[DFT (PBE)] SrBiO2Br (space group Cmcm): average volume per atom = 22.2 Å³/atom; vs observed: volume = 20.88 Å³/atom (diffraction)